orthorhombic Co2MnNiB2 (cobalt manganese nickel boride) (Fmm2, no. 42), +1.5% shear strain between [001] and [100] by r²SCAN (remark: without LO-TO splitting) -> maximum zone-center phonon frequency (no LO-TO splitting) 575 cm⁻¹
hexagonal ScCo3B2 (scandium cobalt boride) (P6/mmm, no. 191) by HSE03 (remark: doubtful: it relaxed to a cell whose proportions differ from the given one's by over 8%) -> DOS near E_F (about ±0.4 eV) 0.274 states/eV per atom
trigonal CsScCdBr6 (cesium scandium cadmium bromide) (P312, no. 149), on the lattice of CsScCdCl6 by GAM -> calculated direct band gap 3.010 eV
orthorhombic ScVO2Br2 (Pmm2, no. 25) by HSE06+D3(BJ) -> calculated band gap E_g 2.50 eV
rock-salt InSe (Fm-3m) by vdW-DF3-opt2 (remark: without LO-TO splitting) -> maximum zone-center phonon frequency (no LO-TO splitting) 94 cm⁻¹ [measured: InSe (gamma (layered), R3m): highest zone-centre phonon = 227 cm⁻¹ (Raman)]
tetragonal Ba2CuAuO4 (barium copper gold oxide) (P4/mmm, no. 123), -1% biaxial strain in the (100) plane by PBEsol -> spin polarization near the Fermi level -24.30 %, highest spin magnetic moment among all atomic sites 0.135 μ_B, strain energy 1.534 meV atom⁻¹, average in-plane normal stress (+ tensile, − compressive) -1.479 GPa
GeSnS2Se2 (Cm), on the lattice of ZrSnS2Se2 by r2SCAN+D3(BJ) -> avg. NN distance r_NN 2.539 Å, ⟨d_NN⟩ (Ge site, 6-fold coordination) 2.550 Å
trigonal TiCr2SiC4 (P3m1, no. 156) by MACE-MPA-0 (machine-learned potential) -> volume per atom 10.8 Å3/atom
monoclinic CuHg2InSe4 (copper mercury indium selenide) (Cm, no. 8) by HSE06 -> calculated band gap E_g 0.30 eV
monoclinic arsenic (C2/m, no. 12) by r2SCAN+D3(BJ) -> volume per atom 21.7 Å3/atom [measured: As (R-3m): volume = 21.30 Å³/atom (4 K, diffraction)]
orthorhombic CdZn4S3Te2 (Imm2, no. 44) by HSE06 (remark: without LO-TO splitting) -> maximum zone-center phonon frequency (no LO-TO splitting) 300 cm⁻¹
SrCaMn4Ge4 (Cmmm) by r2SCAN+rVV10 -> ΔE_f -0.47 eV atom⁻¹
CaRhZn2 (R3m) by PBEsol -> lowest Γ-point phonon frequency excluding acoustic modes (imaginary reported as negative) 63.94 cm⁻¹, e-ph resistivity at 300 K (I ∥ ab) 21.42 uOhm cm, c-axis resistivity due to electron-phonon scattering at 300 K 67.37 uOhm cm, electron-phonon coupling strength λ 0.554, electron mean free path at 300 K 5.511 nm
RbLiTlSb (R3m) by PBEsol -> C13 10.84 GPa, C33 22.22 GPa, C44 8.79 GPa, Poisson's ratio (Hill) 0.274, v_L (polycrystal) 2.421 km/s, transverse elastic wave velocity in the polycrystal 1.350 km/s
tetragonal TbSF (P4/nmm, no. 129) by PBEsol -> net spin moment 2.00 Bohr magnetons per atom
hexagonal ZrCuSn intermetallic (P6_3mc, no. 186), +1% biaxial strain in the (0001) plane by PET-OMAD-S (machine-learned potential) -> strain energy 2.570 meV atom⁻¹, average in-plane normal stress (+ tensile, − compressive) 2.226 GPa
monoclinic Cd6Te4SSe (Cm, no. 8) by Stillinger-Weber (force field) -> volume per atom 31.2 Å3/atom
Hf2TiZr6Ag3 (Cmmm) by optB86b-vdW -> DOS near E_F (about ±0.4 eV) 0.887 states/eV per atom
Zr2TaRh (P4/mmm) by PET-OMat-S (machine-learned potential) -> C44 60.96 GPa, Poisson's ratio (Hill) 0.391, v_L (polycrystal) 4.341 km/s, transverse elastic wave velocity in the polycrystal 1.840 km/s, θ_D from the mean sound velocity 231.5 K
Mo3Mn3Ir3Si2Ge (Imm2) by SOGGA (remark: doubtful) -> net spin moment 0.54 Bohr magnetons per atom
monoclinic bismuth trisulfide (P2_1/c, no. 14) by HSE06+D3(BJ) -> calculated band gap E_g 1.22 eV [measured: Bi2S3 (orthorhombic, Pnma): band gap = 1.3 eV]
2H-metallic silver, -2% biaxial strain in the (11-20) plane by LDA -> lowest Γ-point phonon frequency excluding acoustic modes (imaginary reported as negative) 72.28 cm⁻¹
trigonal GaBAs2 (P3m1, no. 156), +2.4% biaxial strain in the (0001) plane by r²SCAN -> lowest Γ-point phonon frequency excluding acoustic modes (imaginary reported as negative) 82.35 cm⁻¹
LiRuBi2O6 (R3) by r²SCAN (remark: not the ground state) -> ΔE_f -1.38 eV atom⁻¹